Simulation summary

rhombohedral B2CaO6Zr (space group No. 148) was studied in DFT (r2SCAN) (remark: without LO-TO splitting), where its highest-frequency Γ mode without LO–TO splitting equals 1239 cm-1.

Within DFT (r2SCAN), hexagonal CaGa2P2 (space group No. 194) is found to have a ΔHf of -0.8 eV/atom.

tetragonal Ca2H5Ir (space group No. 107) was studied in DFT (r2SCAN), where its largest squared coupling factor of the longitudinal thickness mode equals 0.4 %, its maximum longitudinal piezoelectric strain coefficient equals 2.4 pC/N, its largest e33 over all crystal orientations equals 0.24 C/m2, its max. clamped-film piezoelectric constant e31,f equals 0.12 C/m2, its maximum longitudinal piezoelectric voltage coefficient equals 20.3 mV m/N and its (e31,f²/ε)_max equals 0.1 GPa.

Within hybrid DFT (HSE06), trigonal CaMg2Sb2 (space group No. 164) is found to have a calculated direct band gap of 2.00 eV.

Cs2O (space group R-3m) was studied in hybrid DFT (HSE06), where its total magnetic moment per atom equals 0.0 Bohr magnetons per atom.

Within DFT-PBEsol, triclinic F18La5Lu (space group No. 1) is found to have a mass per unit volume of 6.45 g/cm^3.

monoclinic F4Li2Zn (space group No. 12) was studied in r²SCAN+rVV10 (remark: without LO-TO splitting), where its highest-frequency Γ mode without LO–TO splitting equals 583 cm-1.

CsNbS2 (space group P63/mmc) was studied in r²SCAN+rVV10, where its atomic volume equals 22 Å3/atom.

Within r²SCAN, for the best-conducting or the mean polarisation, ReSi2 (space group I4/mmm) is found to have a lowest plasmon energy ħω_p (highest-conductivity or averaged polarization) of 2.00 eV.

orthorhombic K2O3Sn2 (space group No. 59) was studied in DFT (r2SCAN), where its CBM effective mass equals 0.53 m_e.

Within DFT-PBEsol, tetragonal Lu2Sb2Zr (space group No. 129) is found to have an Allen–Dynes logarithmic average frequency of 12.2 meV and a λep⟨(ħω)²⟩ of 66 meV².

Within DFT (r2SCAN), cubic AlAu2Li (space group No. 225) (wavelength: 633, thickness: 10) is found to have an a* (+ red, − green) of 8, a color coordinate b* of -7, a C* value in CIELAB colour space of 11, a solar-weighted absorptance of a planar surface of 20 %, a VLT of a 10 nm film of 26 % and a width of the photon-energy interval showing hyperbolic behaviour of 0.00 eV.

Within r²SCAN+rVV10, trigonal Br6Ca2Pb4Se3 (space group No. 164) (remark: or more) is found to have a maximum directional electron effective mass of 50 m_e and a hole effective mass in the heaviest direction of 50 m_e.

orthorhombic CdO3Ti (space group No. 62) was studied in r²SCAN with independent particles and HSE06's gap, at long wavelengths, where its long-wavelength birefringence in the independent-particle approximation equals 0.016 and its static refractive index in the independent-particle approximation equals 2.36.

Nb2W (space group Cmme) was studied in DFT (r2SCAN), where its logarithmic average phonon frequency ω_log in r2SCAN equals 14.7 meV, its λL (clean limit, r2SCAN) equals 38 nm, its ξ0 (clean limit, r2SCAN) equals 40 nm, its superconducting gap variation over the Fermi surface (r2SCAN) equals 54 % and its r2SCAN product λ⟨ω²⟩ of EPC constant and mean square phonon frequency equals 314 meV².

orthorhombic GeS2Sn (space group No. 26) was studied in r²SCAN+rVV10, where its averaged effective mass of the heavier carrier type (electron or hole) equals 0.54 m_e.

trigonal As3GeK3Zn2 (space group No. 156) was studied in DFT (r2SCAN), where its calculated bandgap equals 0.0 eV.

monoclinic BiLi2S4Sb (space group No. 8) was studied in hybrid DFT (HSE06), where its ΔHf equals -0.7 eV/atom.

Within the Bethe-Salpeter equation (on r²SCAN's bands), zircon-type CeO4Si is found to have a lowest singlet exciton binding energy from the Bethe–Salpeter equation of 0.800 eV, a splitting between the lowest singlet and the lowest bright exciton of 0.000 meV, a total oscillator strength of the first bright excitonic transition of 1.35 per nm³, an oscillator strength of the first bright exciton along its strongest polarization direction of 2.0 per nm³ and a ΔEST of 60.5 meV.

Within DFT (r2SCAN), tetragonal Li2NaPdPt2 (space group No. 123) is found to have an atomic volume of 15 Å3/atom.

Within DFT (r2SCAN), monoclinic Be2F5Li (space group No. 4) is found to have a clamped-ion dielectric permittivity ε(∞) of 1.79, a lowest optical phonon frequency ω_opt(Γ) of 46 cm-1, a highest Γ-point phonon frequency including LO–TO splitting of 991 cm-1, a total width of the hyperbolic bands of 290 cm-1 and a lowest polar transverse optical phonon frequency ωTO of 350 cm-1.

Within DFT-PBEsol, hexagonal AsBi3Zr5 (space group No. 193) is found to have a mean linear thermal expansion coefficient at 300 K (full QHA, PBEsol) of 12.8 ppm/K and a fraction of the positive thermal expansion canceled by negative-Grüneisen modes at 300 K (PBEsol) of 0.0 %.

alpha-TeO2 (space group P41212) was studied in hybrid DFT (HSE06), where its clamped-ion dielectric permittivity ε(∞) equals 4.55, its lowest optical phonon frequency ω_opt(Γ) equals 57 cm-1 and its highest Γ-point phonon frequency including LO–TO splitting equals 832 cm-1. When TeO2 (P41212) is measured, the electronic permittivity is 5.38 (alpha, tetragonal paratellurite, single crystal, along c, 300 K, FT-IR reflectance).

Within r²SCAN+rVV10, orthorhombic RaSe (space group No. 63) is found to have a ΔHf of -2.2 eV/atom.